Computed values

strontium palladium silicide (SrPdSi) (space group P2$_{1}$3, cubic)
functional: vdW-DF
remark: doubtful: it includes the strain energy of another functional's geometry
ΔH$_{f}$: -0.77 eV atom⁻¹

ordered Zr$_{0.5}$Ti$_{0.5}$O$_{2}$ (space group Pmn2$_{1}$, orthorhombic)
functional: MS2
remark: doubtful: it includes the strain energy of another functional's geometry
ΔH$_{f}$: -3.22 eV atom⁻¹
measured: ZrTiO4 (alloy, Pbcn): formation enthalpy -2024 kJ/mol, or -3.496 eV/atom (298.15 K, oxide-melt solution calorimetry)

ordered In$_{0.8}$Al$_{0.2}$P$_{0.4}$Sb$_{0.6}$ (space group C2, monoclinic)
functional: PBEsol+D3
remark: doubtful: it includes the strain energy of another functional's geometry
ΔH$_{f}$: -0.14 eV atom⁻¹

intermetallic PdAu$_{2}$Sn$_{2}$ (space group C2/c, monoclinic)
functional: rev-vdW-DF2
remark: doubtful: it includes the strain energy of another functional's geometry
ΔH$_{f}$: -0.14 eV atom⁻¹

lithium barium gallium phosphide (LiBaGaP$_{2}$) (space group C2/m, monoclinic)
functional: r2SCAN+D3(BJ)-ATM
remark: doubtful: it includes the strain energy of another functional's geometry
ΔH$_{f}$: -0.96 eV atom⁻¹

HfAuCuIn (space group F-43m)
functional: hybrid DFT (HSE06)
remark: doubtful: it includes the strain energy of another functional's geometry
ΔH$_{f}$: -0.32 eV atom⁻¹

MgPd5Ag4 (space group P4/mmm)
functional: DFT (r2SCAN)
ΔH$_{f}$: -0.21 eV atom⁻¹

ordered Ba$_{0.25}$Ca$_{0.75}$MgBi$_{2}$ (space group I4mm, tetragonal)
functional: DFT (PBEsol)
ΔH$_{f}$: -0.58 eV atom⁻¹